First-principles data

Within our DFT code (PBEsol), Si: silicon with 3 O added and 1 Si removed, structure 2c5e99 is found to have a relative energy (starting structure = 0) of -0.46 eV.

Within DFT (LDA), C15 LaRu2 is found to have a V/N of 17.9 Å³ per atom. In the lab, LaRu2 (Fd-3m) shows a volume of 19.05 Å³/atom (diffraction).

Within DFT (r2SCAN), tetragonal Zn2ZrGe4O12 (space group P4/nbm, #125) is found to have a V/N of 11.5 Å³ per atom.

tetragonal NaIr2P2 (space group I4/mmm, #139) was studied in DFT (r2SCAN), where its E_f equals -0.63 eV per atom.

CdTe containing 10^17 Li atoms/cm³, grown at 700 °C and anion richness 0.1 (0 = anion-poor, 1 = anion-rich) was studied in VASP (PBEsol), where its base-10 logarithm of the hole concentration per cm³ equals 14.73, its compensating charge density (log10 of the value in cm⁻³) equals 16.95, its solid solubility as log10(atoms/cm³) equals 20.89 and its chemical potential excess over saturation equals -0.713 eV.

Within an optimally tuned hybrid with spin-orbit coupling, rhombohedral Ba3Cu2H8 (space group R-3m, #166) is found to have a calculated band gap of 3.08 eV.

Within DFT (r2SCAN), interstitial hydrogen in tetragonal U2RhGa8 (space group P4/mmm, #123) is found to have a binding energy of a single interstitial H atom of -0.32 eV, a change in cell volume induced by one extra hydrogen atom of 2.5 Å^3 and a change in total magnetic moment of the cell on adding one H atom of 0.00 μ_B.

Within r²SCAN+rVV10, monoclinic Li3MgAlTe2Se2 (space group P2_1/c, #14) is found to have a V/N of 22.7 Å³ per atom.

YWO4Br (space group C2/m) was studied in DFT (r2SCAN), where its net magnetic moment μ equals 0.00 μB per atom.

Within DFT (r2SCAN), Tb2CH2 (space group P-3m1) (remark: 4f levels left out) is found to have a calculated band gap of 0.00 eV.

ilmenite sodium metabismuthate was studied in DD-r²SCANH with spin-orbit coupling, where its calculated band gap equals 3.59 eV. Measurements on NaBiO3 (R-3) find a band gap of 2.62 eV.

SnS, doped with 10^20.2 cm⁻³ Na, grown at 300 °C with anion share 0.7 was studied in our DFT code (r²SCAN), where its base-10 logarithm of the hole concentration per cm³ equals 20.20, its acceptor ionisation energy equals 0.00141 eV, its solid solubility as log10(atoms/cm³) equals 20.11 and its chemical potential excess over saturation equals 0.0318 eV.